First-principles data

PtTi (P2₁/m) by r2SCAN -> volume 15 Å^3/atom; vs experiment: PtTi (Pm-3m): volume = 16.26 Å³/atom (diffraction)
Cu₃Ca (R3̄m) by r2SCAN -> intrinsic resistivity at 300 K 9 μΩ·cm
MoNbTi₆Ge₄ (C2/m) by r2SCAN -> ρ 6.735 g cm⁻³, average nearest-neighbor distance 2.689 Å, unit cell dimension a 8.453 Å, b 7.010 Å, c lattice constant 6.718 Å, cell angle beta (conventional cell) 108.3 °
Al₂TiSi (I4/mmm) by HSE06 -> bulk elastic modulus 127 GPa
Ba2ZrMnO6 (Fm-3m) by HSE06 (remark: not the ground state) -> theoretical energy gap 3.1 eV
TiSTe (P6₃mc) by r2SCAN+rVV10 -> volume 24 Å^3/atom
NiCoGe₂Si₂ (R3̄m) by r2SCAN+rVV10 -> volume 14 Å^3/atom
NbAlO₄ (Cmmm) by r2SCAN (remark: without LO-TO splitting) -> ω_max(Γ) 839 cm-1
In7AlAs8 (F-43m) by M06-HF -> theoretical smallest direct gap 5.135 eV
SnGeSTe (R3m), +2.4% biaxial strain parallel to (0001) by vdW-DF-C09 -> theoretical energy gap 0.2 eV
PbSn₂SiO₈ (Imm2) by r2SCAN -> conduction-band effective mass 0.21 m0
BeSiSb₂ (I4̄2d) by MS-B86bl -> conduction-band effective mass 0.31 m0
Sn₃VO₈ (Immm) by PBEsol -> formation enthalpy -1.9 eV per atom
HgMg₃O₄ (Pmm2) by MACE-MPA-0 (machine-learned potential) -> volume 13 Å^3/atom
SnPtTe4 (Imma) by r2SCAN -> electronic DOS in a window of about ±0.4 eV centered on the Fermi energy 0.350 states/eV per atom, arithmetic mean of the Voigt and Reuss shear moduli 18.54 GPa, modulus of elasticity (Hill average) 46.19 GPa, Poisson's ratio (Voigt–Reuss–Hill average) 0.246, polycrystalline longitudinal sound velocity 2.772 km/s, isotropic aggregate VS 1.610 km/s
V₄SiC₂S (P6̄m2) by PBEsol -> bulk elastic modulus 219 GPa
Ta₂Si (I4/mcm), +1.5% biaxial strain parallel to (001) by HSE06 -> lowest optical-branch frequency at the BZ center (negative for an imaginary mode) 115.0 cm-1
CoW₂Ta₃ (P4/mmm) by r2SCAN -> electronic DOS in a window of about ±0.2 eV centered on the Fermi energy 0.758 states/eV per atom
Cd5S4Se (R3m) by LAK -> theoretical energy gap 1.5 eV
NbVW2 (P4/mmm) by SevenNet-l3i5 (machine-learned potential) -> arithmetic mean of the Voigt and Reuss shear moduli 53.33 GPa, modulus of elasticity (Hill average) 149.8 GPa, C11 347.8 GPa, C12 238.6 GPa, C13 224.1 GPa, C33 293.3 GPa
Bi₂Pb₃S₆ (R3̄m) by LDA (remark: without LO-TO splitting) -> ω_max(Γ) 251 cm-1
RbTl2NbSe4 (I-42m), at 3 GPa by r2SCAN+rVV10 -> volume 29 Å^3/atom
PbCaF₆ (R3̄) by r2SCAN -> formation enthalpy -2.9 eV per atom
ScInN2 (R-3m), -1.5% biaxial strain in the (0001) plane by vdW-DF-cx -> theoretical energy gap 0.9 eV
CuLi₄NBrCl (Imm2), +1% biaxial strain parallel to (010) by r2SCAN -> E(ε) − E(0) 1.163 meV atom⁻¹, average in-plane stress (tensile positive) 1.115 GPa
In4N3P (Cm) by PBEsol -> bulk elastic modulus 105 GPa
cubic AlSb, +1.6% biaxial strain parallel to (110) by PBEsol (remark: without LO-TO splitting) -> ω_max(Γ) 306 cm-1; vs experiment: unstrained AlSb (F-43m): highest zone-centre phonon = 319 cm⁻¹ (infrared reststrahlen reflectivity)
CaMg5P4 (P-3m1) by PET-OMAD-S (machine-learned potential) -> arithmetic mean of the Voigt and Reuss shear moduli 33.23 GPa, modulus of elasticity (Hill average) 83.81 GPa, C11 112.2 GPa, C12 49.15 GPa, C13 29.77 GPa, C33 91.47 GPa
Li2O (Pnma), -2.4% biaxial strain in the (001) plane by PBEsol (remark: without LO-TO splitting) -> ω_max(Γ) 684 cm-1; vs experiment: unstrained Li2O (antifluorite, Fm-3m): highest zone-centre phonon = 520 cm⁻¹ (powder, Raman spectroscopy)
Nb2SiC (P63/mmc) by PBEsol -> intrinsic resistivity at 300 K 17 μΩ·cm
Al₅As₃Sb₂ (R3m) by PET-MAD-S 1.6+D3(BJ) (machine-learned potential) -> formation enthalpy -0.4 eV per atom
ZnRu₂V (P4/mmm), pressure: 12 GPa by vdW-DF3-opt2 -> volume 13 Å^3/atom